formula & symmetry & system & measured & functional & remark & volume per atom [Å³/atom] \\
\hline
nickel monoaluminide & Amm2, no. 38 & - & NiAl (Pm-3m): volume = 11.96 Å³/atom (diffraction) & PBEsol & - & 13.6 \\
HfZr$_2$TiO$_8$ & P-42m, no. 111 & - & - & vdW-DF3-opt2 & - & 10.8 \\
Pd$_3$Zn & I4/mmm, no. 139 & - & - & PBEsol & - & 14.2 \\
Au$_3$Cu & P4/mmm, no. 123 & - & Au3Cu (Pm-3m): volume = 17.07 Å³/atom (diffraction) & EAM (force field) & - & 15.7 \\
Sc$_6$NiPd$_2$Zn$_3$ & Cmmm, no. 65 & - & - & HSE06 & - & 18.1 \\
barium hexafluorotitanate & R-3m, no. 166 & -1.2% [11-20] uniaxial strain & - & PET-OMat-S (machine-learned potential) & - & 15.0 \\
VPd$_2$ & Cmcm, no. 63 & - & VPd2 (Immm): volume = 14.18 Å³/atom (diffraction) & HSE06 & doubtful & 15.1 \\
VMoIrRh & Pmmm, no. 47 & - & - & WC & - & 14.0 \\
wurtzite indium arsenide & - & +2% [11-20] uniaxial strain & unstrained InAs (F-43m): volume = 27.79 Å³/atom (diffraction) & r2SCAN & - & 28.7 \\
CaZnAsCl & R-3m, no. 166 & - & - & LDA & - & 21.4 \\
ScRuGa & Imma, no. 74 & - & - & PBEsol & - & 16.1 \\
YSc$_2$InN$_4$ & Pmm2, no. 25 & -1% (010) biaxial strain & - & PBEsol & - & 12.1 \\
SrAgIn2Ge & I4mm & - & - & LDA & - & 23.3 \\
LiBiOSe & P4/nmm & - & - & r2SCAN+D3(BJ) & - & 17.4 \\
RuIn$_3$ & P4$_2$/mnm, no. 136 & +0.8% [110] uniaxial strain & - & rMS-RPBEl & - & 22.6 \\
MoTiSiGe3 & C2 & - & - & PET-OMAD-S (machine-learned potential) & - & 14.7 \\